Within HSE06+D3, Zn2P2S6 (C2/m) is found to have a ΔHf of -0.53 eV per atom.
Measurements on MgPt3 (Pm-3m) find a formation enthalpy of -178 kJ/mol (powder, 298 K, solution calorimetry in tin). Within r2SCAN, MgPt3 (Pm-3m) is found to have a ΔHf of -0.62 eV per atom.
Within HSEsol, Mg5Se4S (Cmc21) is found to have a ΔHf of -1.44 eV per atom.
Within r²SCAN+rVV10, Y5NiS4 (C2/m) is found to have a ΔHf of -1.92 eV per atom.
ZrGeTe3 (Pnma) was studied in r²SCAN+rVV10, where its ΔHf equals -0.62 eV per atom.
Ta3Ru4Cu (Pmmm) was studied in r2SCAN, where its ΔHf equals -0.35 eV per atom.
MgAg3In3 (R-3m) was studied in r2SCAN, where its ΔHf equals -0.03 eV per atom.
Cd4GeSe6 (Cc) was studied in r²SCAN+rVV10, where its ΔHf equals -0.61 eV per atom.
RbAc3Pt8 (R3m) was studied in r2SCAN, where its ΔHf equals -0.91 eV per atom.
Within r2SCAN, Sc7CrHf16N16 (Fmmm) (spin-unpolarized) is found to have a ΔHf of -1.51 eV per atom.
LuZrCN (P4/mmm) was studied in r2SCAN, where its ΔHf equals -1.47 eV per atom.
Within r²SCAN+U, Ca2Mo3O8 (P-1) is found to have a ΔHf of -2.47 eV per atom.
C6O3N6 (P63/m) was studied in r²SCAN+rVV10, where its ΔHf equals 0.07 eV per atom.
La2CuTe4 (P21) was studied in r²SCAN+rVV10, where its ΔHf equals -1.37 eV per atom.
ZnBeTe2 (I-42d) was studied in r2SCAN, where its ΔHf equals -0.51 eV per atom.
Li3Sc5S8 (R-3m) was studied in r²SCAN+rVV10, where its ΔHf equals -2.09 eV per atom.